{"compound": "CdAt₂", "space_group": "R3̄m", "method": "r2SCAN+rVV10+SOC", "theoretical band gap Eg [eV]": 1.01}
{"compound": "NaLi₂YP₂", "space_group": "P3̄m1", "system": "in the NaLi₂AcP₂ lattice", "method": "HSE06", "theoretical band gap Eg [eV]": 1.23}
{"compound": "Al₄ZrTiO₁₀", "space_group": "Amm2", "method": "SevenNet-l3i5 (machine-learned potential)", "lowest ω_opt(Γ) (< 0 if imaginary) [cm-1]": -66.58}
{"compound": "SrMgGa₄", "space_group": "P6̄m2", "method": "vdW-DF-cx", "volume [Å^3/atom]": 21.2}
{"compound": "InAsS2", "space_group": "R-3m", "method": "r2SCAN", "formation enthalpy [eV atom⁻¹]": -0.22}
{"compound": "Cd₂Pb₂SeTe₃", "space_group": "Fmm2", "method": "PBEsol", "volume [Å^3/atom]": 38.2}
{"compound": "Co₃Ni₇", "space_group": "Amm2", "method": "PBEsol", "length of lattice vector a [Å]": 3.473, "unit-cell parameter b [Å]": 3.474, "lattice constant c [Å]": 17.19, "ρ [g/cc]": 9.407, "mean NN distance [Å]": 2.431, "distance from nickel to the closest atom in its first coordination shell [Å]": 2.427}
{"compound": "ScPt6Ag", "space_group": "P4/mmm", "method": "HSE06", "volume [Å^3/atom]": 15.6}
{"compound": "PuPb", "space_group": "Cmmm", "method": "MACE-MPA-0 (machine-learned potential)", "formation enthalpy [eV atom⁻¹]": -0.28}
{"compound": "Na₂BePbP₂", "space_group": "P3m1", "system": "-2% isotropic strain within the (0001) plane", "method": "HSE06", "(0001) out-of-plane strain [%]": 0.730}
{"compound": "Fe5Si7", "space_group": "I4mm", "method": "AM05", "DOS within ~0.4 eV of EF [states/eV per atom]": 0.833, "spin polarisation in the vicinity of the Fermi level [%]": -15.27, "max. atomic spin moment ms [μ_B]": 0.378}
{"compound": "La2WO6", "space_group": "C2/m", "method": "PBEsol", "average La-site bond length (first coordination sphere) [Å]": 2.506}
{"compound": "Ca2MnBiO6", "space_group": "C2/m", "system": "-2.4% uniaxial strain along [010], other dimensions held", "method": "HSE06", "max. atomic spin moment ms [μ_B]": 3.149}
{"compound": "HfNb4", "space_group": "C2/m", "method": "r2SCAN", "ρ [g/cc]": 9.730, "mean NN distance [Å]": 2.839, "length of lattice vector a [Å]": 13.99, "unit-cell parameter b [Å]": 4.645, "lattice constant c [Å]": 2.922, "angle β between the conventional lattice vectors a and c [deg]": 98.50}
{"compound": "BaFeSeO₆", "space_group": "C2", "system": "spiral magnetic structure, 90° turn angle", "method": "PBEsol", "max. atomic spin moment ms [μ_B]": 1.630, "ΔE vs. the FM-start solution [meV per Fe atom]": 18.96}
{"compound": "tetragonal cesium superoxide", "system": "+2.4% isotropic strain within the (001) plane", "method": "PET-OMat-S (machine-learned potential)", "volume [Å^3/atom]": 25.7, "measured": "unstrained CsO2 (I4/mmm): volume = 24.55 Å³/atom (diffraction)"}
{"compound": "CsRbAgAs", "space_group": "P2₁/m", "system": "in the CsRbAgSb lattice", "method": "rSCAN", "remark": "doubtful", "direction-averaged hole mass mh (harmonic mean) [m_e]": 2.108}
{"compound": "Ca₃MgZn₂N₂P₂", "space_group": "Pm", "method": "PBEsol", "theoretical band gap Eg [eV]": 0.73}
{"compound": "Pd₃Sn", "space_group": "Fm3̄m", "method": "r2SCAN", "ρ [g/cc]": 11.26, "mean NN distance [Å]": 2.758, "length of lattice vector a [Å]": 6.368, "mean distance d_avg of the 8 nearest atoms from the Pd site [Å]": 2.758}
{"compound": "YAg₂Ga₂", "space_group": "I4/mmm", "system": "P = 2.5 GPa", "method": "SCAN+rVV10", "theoretical band gap Eg [eV]": 0.00}
{"compound": "ordered HfS₀.₅Se₁.₅", "space_group": "Pm", "method": "rev-vdW-DF2", "me* [m_e]": 0.43}
{"compound": "Ge₄Sn₂STe₅", "space_group": "P3m1", "method": "r2SCAN", "Debye temperature from elastic constants [K]": 206.9}
{"compound": "nickel tungstate", "space_group": "P2/c", "system": "moments alternating up-down-up-down", "method": "r2SCAN", "magnetic moment [Bohr magnetons per atom]": 0.00}
{"compound": "vacancy-ordered double perovskite cesium tellurium iodide", "method": "WC", "theoretical direct band gap [eV]": 1.778}
{"compound": "BiN₂F₅", "space_group": "Immm", "system": "+1.5% isotropic strain within the (100) plane", "method": "HSE06+D3", "length of lattice vector a [Å]": 4.268, "unit-cell parameter b [Å]": 7.747, "lattice constant c [Å]": 9.160, "ρ [g/cc]": 3.640, "mean NN distance [Å]": 1.765, "distance from bismuth to the closest atom in its first coordination shell [Å]": 1.957}
{"compound": "In₄GaP₂As₃", "space_group": "Cm", "method": "HSE06", "remark": "doubtful: it includes the strain energy of another functional's geometry", "formation enthalpy [eV atom⁻¹]": -0.36}
{"compound": "C₁₂H₁₀Cl₂ZnN₂O₄", "space_group": "P1̄", "method": "r2SCAN+D3(BJ)", "formation enthalpy [eV atom⁻¹]": -0.47}
{"compound": "Ta₁₁Cr", "space_group": "Cmmm", "system": "-0.8% isotropic strain within the (100) plane", "method": "PET-OMat-S (machine-learned potential)", "volume [Å^3/atom]": 17.7}
{"compound": "Na3AsS4", "space_group": "I-42m", "system": "on the lattice of Ag3AsS4", "method": "TASK", "theoretical direct band gap [eV]": 3.430}
{"compound": "VHfS₂Se₂", "space_group": "C2/m", "method": "rev-vdW-DF2", "formation enthalpy [eV atom⁻¹]": -1.15}
{"compound": "MoZrVS₆", "space_group": "P3m1", "method": "LDA", "DOS within ~0.2 eV of EF [states/eV per atom]": 0.400, "spin polarisation in the vicinity of the Fermi level [%]": 12.15, "max. atomic spin moment ms [μ_B]": 0.845}
{"compound": "LiSr2AgO4", "space_group": "P4/mmm", "method": "r2SCAN", "volume [Å^3/atom]": 13.9}